r2SCAN gives rhombohedral CoSnH₆ (R-3, no. 148) a single-crystal elastic constant C33 of 130.0 GPa, a single-crystal elastic constant C44 of 31.08 GPa, a Poisson's ratio from the Hill-averaged bulk and shear moduli of 0.178, a longitudinal sound speed in the polycrystalline material of 4.308 km/s, a S-wave velocity of the polycrystalline material of 2.696 km/s and an elastic Debye temperature θ_D of 438.9 K. GFN1-xTB (tight binding) predicts that Ge9Sn (I-4) has a single-crystal elastic constant C33 of 104.2 GPa, a single-crystal elastic constant C44 of 38.67 GPa, a Poisson's ratio from the Hill-averaged bulk and shear moduli of 0.299, a Vickers hardness (empirical model) of 4.927 GPa, a longitudinal sound speed in the polycrystalline material of 4.701 km/s and a S-wave velocity of the polycrystalline material of 2.519 km/s. r2SCAN predicts that KBiF6 (R-3) has a single-crystal elastic constant C33 of 44.45 GPa, a single-crystal elastic constant C44 of 8.09 GPa, a Poisson's ratio from the Hill-averaged bulk and shear moduli of 0.262, a longitudinal sound speed in the polycrystalline material of 2.806 km/s, a S-wave velocity of the polycrystalline material of 1.593 km/s and an elastic Debye temperature θ_D of 212.7 K. HSE06 predicts that tetragonal AgCd₂AlSe₄ (I-42m, no. 121) has a single-crystal elastic constant C33 of 64.85 GPa, a single-crystal elastic constant C44 of 24.86 GPa, a Poisson's ratio from the Hill-averaged bulk and shear moduli of 0.350, a longitudinal sound speed in the polycrystalline material of 3.837 km/s, a S-wave velocity of the polycrystalline material of 1.844 km/s and an elastic Debye temperature θ_D of 206.1 K. r2SCAN gives VSiP (P4/nmm) (on the lattice of TaSiP) a single-crystal elastic constant C33 of 225.9 GPa, a single-crystal elastic constant C44 of 57.60 GPa, a Poisson's ratio from the Hill-averaged bulk and shear moduli of 0.151, a longitudinal sound speed in the polycrystalline material of 7.101 km/s, a S-wave velocity of the polycrystalline material of 4.551 km/s and an elastic Debye temperature θ_D of 602.2 K. HSE06 gives tetragonal Hf₂RuNiBi₂ (I-42d, no. 122) a single-crystal elastic constant C33 of 228.2 GPa, a single-crystal elastic constant C44 of 62.27 GPa, a Poisson's ratio from the Hill-averaged bulk and shear moduli of 0.290, a longitudinal sound speed in the polycrystalline material of 4.206 km/s, a S-wave velocity of the polycrystalline material of 2.288 km/s and an elastic Debye temperature θ_D of 276.9 K. PBEsol gives wurtzite MgS (B4-type starting model) a single-crystal elastic constant C33 of 77.88 GPa, a single-crystal elastic constant C44 of 17.68 GPa, an energy relative to the P63mc phase of -8.45 meV/atom, a Poisson's ratio from the Hill-averaged bulk and shear moduli of 0.361, a longitudinal sound speed in the polycrystalline material of 6.279 km/s and a S-wave velocity of the polycrystalline material of 2.927 km/s. r2SCAN predicts that tetragonal Ba₅As₂OTe (P4/mmm, no. 123) (at the lattice parameters of Ba₅Sb₂OTe) has a single-crystal elastic constant C33 of 45.07 GPa, a single-crystal elastic constant C44 of 16.94 GPa, a Poisson's ratio from the Hill-averaged bulk and shear moduli of 0.217, a longitudinal sound speed in the polycrystalline material of 3.334 km/s, a S-wave velocity of the polycrystalline material of 2.003 km/s and an elastic Debye temperature θ_D of 194.9 K. r2SCAN predicts that hexagonal Mo₄AlGeC₂ (P-6m2, no. 187) has a single-crystal elastic constant C33 of 355.4 GPa, a single-crystal elastic constant C44 of 123.4 GPa, a Poisson's ratio from the Hill-averaged bulk and shear moduli of 0.285, a longitudinal sound speed in the polycrystalline material of 6.636 km/s, a S-wave velocity of the polycrystalline material of 3.636 km/s and an elastic Debye temperature θ_D of 509.8 K. PBEsol gives rhombohedral Be₃ZnSTe₃ (R3m, no. 160) a single-crystal elastic constant C33 of 127.9 GPa, a single-crystal elastic constant C44 of 34.57 GPa, a Poisson's ratio from the Hill-averaged bulk and shear moduli of 0.249, a longitudinal sound speed in the polycrystalline material of 4.817 km/s, a S-wave velocity of the polycrystalline material of 2.786 km/s and an elastic Debye temperature θ_D of 332.5 K. N12 predicts that Sc4BSb2 (I4/mmm) has a single-crystal elastic constant C33 of 191.9 GPa, a single-crystal elastic constant C44 of 14.44 GPa and a Poisson's ratio from the Hill-averaged bulk and shear moduli of 0.295. PBEsol predicts that MgAl2P2 (P63/mmc) (on the lattice of MgIn2P2) has a single-crystal elastic constant C33 of 91.06 GPa, a single-crystal elastic constant C44 of 19.67 GPa, a Poisson's ratio from the Hill-averaged bulk and shear moduli of 0.200, a longitudinal sound speed in the polycrystalline material of 5.972 km/s, a S-wave velocity of the polycrystalline material of 3.656 km/s and an elastic Debye temperature θ_D of 426.1 K. BEEF-vdW predicts that rhombohedral BeHgZn₂Te₄ (R3m, no. 160) has a single-crystal elastic constant C33 of 83.30 GPa, a single-crystal elastic constant C44 of 16.50 GPa, a Poisson's ratio from the Hill-averaged bulk and shear moduli of 0.295, a longitudinal sound speed in the polycrystalline material of 3.338 km/s, a S-wave velocity of the polycrystalline material of 1.799 km/s and an elastic Debye temperature θ_D of 192.1 K. r2SCAN predicts that CaCo2Ga2 (I4/mmm) has a single-crystal elastic constant C33 of 119.1 GPa, a single-crystal elastic constant C44 of 39.92 GPa, a Poisson's ratio from the Hill-averaged bulk and shear moduli of 0.300, a longitudinal sound speed in the polycrystalline material of 4.892 km/s, a S-wave velocity of the polycrystalline material of 2.614 km/s and an elastic Debye temperature θ_D of 342.2 K. r2SCAN+D3(BJ) gives rhombohedral Ag₂SnCl₆ (R-3, no. 148) a single-crystal elastic constant C33 of 25.64 GPa, a single-crystal elastic constant C44 of 7.66 GPa, a Poisson's ratio from the Hill-averaged bulk and shear moduli of 0.291, a longitudinal sound speed in the polycrystalline material of 2.779 km/s, a S-wave velocity of the polycrystalline material of 1.508 km/s and an elastic Debye temperature θ_D of 173.6 K. r2SCAN gives trigonal NaCaLaBr₆ (P3, no. 143) (at the lattice parameters of NaPbLaBr₆) a single-crystal elastic constant C33 of 39.36 GPa, a single-crystal elastic constant C44 of 17.66 GPa, a Poisson's ratio from the Hill-averaged bulk and shear moduli of 0.319, a longitudinal sound speed in the polycrystalline material of 3.276 km/s, a S-wave velocity of the polycrystalline material of 1.690 km/s and an elastic Debye temperature θ_D of 182.9 K. HSE06+D3 gives Ca2PbBr6 (P-31m) a single-crystal elastic constant C33 of 11.43 GPa, a single-crystal elastic constant C44 of 3.05 GPa and a Poisson's ratio from the Hill-averaged bulk and shear moduli of 0.273. PBEsol predicts that Pb5MgSe3S3 (P4/mmm) has a single-crystal elastic constant C33 of 128.1 GPa, a single-crystal elastic constant C44 of 14.79 GPa, a Poisson's ratio from the Hill-averaged bulk and shear moduli of 0.279, a longitudinal sound speed in the polycrystalline material of 3.541 km/s, a S-wave velocity of the polycrystalline material of 1.961 km/s and an elastic Debye temperature θ_D of 219.5 K. r2SCAN gives tetragonal BeZn₃Te₄ (I-42m, no. 121) a single-crystal elastic constant C33 of 78.27 GPa, a single-crystal elastic constant C44 of 38.16 GPa, a Poisson's ratio from the Hill-averaged bulk and shear moduli of 0.264, a longitudinal sound speed in the polycrystalline material of 4.059 km/s, a S-wave velocity of the polycrystalline material of 2.298 km/s and an elastic Debye temperature θ_D of 254.3 K. PBEsol gives Li2KAsI6 (R-3) a single-crystal elastic constant C33 of 12.35 GPa, a single-crystal elastic constant C44 of 4.00 GPa, a Poisson's ratio from the Hill-averaged bulk and shear moduli of 0.253, a longitudinal sound speed in the polycrystalline material of 2.197 km/s, a S-wave velocity of the polycrystalline material of 1.263 km/s and an elastic Debye temperature θ_D of 124.8 K. r2SCAN predicts that Y2Pt2O5 (P42/m) has a single-crystal elastic constant C33 of 326.4 GPa, a single-crystal elastic constant C44 of 36.79 GPa, a Poisson's ratio from the Hill-averaged bulk and shear moduli of 0.358, a longitudinal sound speed in the polycrystalline material of 4.927 km/s, a S-wave velocity of the polycrystalline material of 2.320 km/s and an elastic Debye temperature θ_D of 333.8 K. HSE06 gives tetragonal LuPd₄ (I4/m, no. 87) a single-crystal elastic constant C33 of 179.6 GPa, a single-crystal elastic constant C44 of 55.16 GPa, a Poisson's ratio from the Hill-averaged bulk and shear moduli of 0.361, a longitudinal sound speed in the polycrystalline material of 4.047 km/s, a S-wave velocity of the polycrystalline material of 1.886 km/s and an elastic Debye temperature θ_D of 247.8 K. PBEsol predicts that Sc9In3N2 (P-3m1) has a single-crystal elastic constant C33 of 186.0 GPa, a single-crystal elastic constant C44 of 55.91 GPa, a Poisson's ratio from the Hill-averaged bulk and shear moduli of 0.221, a longitudinal sound speed in the polycrystalline material of 5.948 km/s, a S-wave velocity of the polycrystalline material of 3.558 km/s and an elastic Debye temperature θ_D of 441.3 K. r2SCAN predicts that hexagonal Zr₄SnC₂Se (P-6m2, no. 187) has a single-crystal elastic constant C33 of 273.0 GPa, a single-crystal elastic constant C44 of 107.3 GPa, a Poisson's ratio from the Hill-averaged bulk and shear moduli of 0.229, a longitudinal sound speed in the polycrystalline material of 6.207 km/s, a S-wave velocity of the polycrystalline material of 3.682 km/s and an elastic Debye temperature θ_D of 469.1 K. HSE06 gives Ti3NbRu2 (P4/mmm) (on the lattice of Ti3NbCo2) a single-crystal elastic constant C33 of 355.9 GPa, a single-crystal elastic constant C44 of 117.5 GPa, a Poisson's ratio from the Hill-averaged bulk and shear moduli of 0.305, a longitudinal sound speed in the polycrystalline material of 6.898 km/s, a S-wave velocity of the polycrystalline material of 3.652 km/s and an elastic Debye temperature θ_D of 500.9 K. r2SCAN gives Y2ZrO2 (I4/mmm) a single-crystal elastic constant C33 of 80.79 GPa, a single-crystal elastic constant C44 of 22.98 GPa, a Poisson's ratio from the Hill-averaged bulk and shear moduli of 0.274, a longitudinal sound speed in the polycrystalline material of 4.843 km/s, a S-wave velocity of the polycrystalline material of 2.704 km/s and an elastic Debye temperature θ_D of 318.9 K. r2SCAN gives Fr2PtH4 (I4/mmm) a single-crystal elastic constant C33 of 27.10 GPa, a single-crystal elastic constant C44 of 6.01 GPa, a Poisson's ratio from the Hill-averaged bulk and shear moduli of 0.341, a longitudinal sound speed in the polycrystalline material of 1.813 km/s, a S-wave velocity of the polycrystalline material of 0.890 km/s and an elastic Debye temperature θ_D of 101.1 K. optB88-vdW predicts that hexagonal CdSe (P6₃/mmc, no. 194) has a single-crystal elastic constant C33 of 109.1 GPa, a single-crystal elastic constant C44 of 8.18 GPa, a Poisson's ratio from the Hill-averaged bulk and shear moduli of 0.399, a longitudinal sound speed in the polycrystalline material of 3.491 km/s, a S-wave velocity of the polycrystalline material of 1.430 km/s and an elastic Debye temperature θ_D of 166.7 K. When CdSe (P63mc) is measured, the Poisson's ratio is 0.38 (polycrystal, 295 K, from pulse-echo speeds of sound), the longitudinal speed of sound is 3.68 km/s (polycrystal, 295 K, ultrasonic pulse-echo), the transverse speed of sound is 1.54 km/s (single crystal, 300 K, piezoelectrically active shear mode) and the Debye temperature is 180 K. PBEsol predicts that tetragonal PdAuSb₄ (P4/mmm, no. 123) has a single-crystal elastic constant C33 of 128.4 GPa, a single-crystal elastic constant C44 of 11.29 GPa, a Poisson's ratio from the Hill-averaged bulk and shear moduli of 0.418, a longitudinal sound speed in the polycrystalline material of 3.560 km/s, a S-wave velocity of the polycrystalline material of 1.333 km/s and an elastic Debye temperature θ_D of 154.9 K. PBEsol predicts that Sc2OsNi (P4/mmm) has a single-crystal elastic constant C33 of 234.2 GPa, a single-crystal elastic constant C44 of 60.53 GPa, a Poisson's ratio from the Hill-averaged bulk and shear moduli of 0.293, a longitudinal sound speed in the polycrystalline material of 5.135 km/s, a S-wave velocity of the polycrystalline material of 2.779 km/s and an elastic Debye temperature θ_D of 369.0 K. PBEsol predicts that rhombohedral KLuTe₂ (R-3m, no. 166) has a single-crystal elastic constant C33 of 50.51 GPa, a single-crystal elastic constant C44 of 20.92 GPa, a Poisson's ratio from the Hill-averaged bulk and shear moduli of 0.241, a longitudinal sound speed in the polycrystalline material of 3.120 km/s, a S-wave velocity of the polycrystalline material of 1.823 km/s and an elastic Debye temperature θ_D of 187.3 K. PBEsol gives hexagonal Pd₂Cd (P6₃/mmc, no. 194) a single-crystal elastic constant C33 of 311.0 GPa, a single-crystal elastic constant C44 of 8.81 GPa and a Poisson's ratio from the Hill-averaged bulk and shear moduli of 0.406.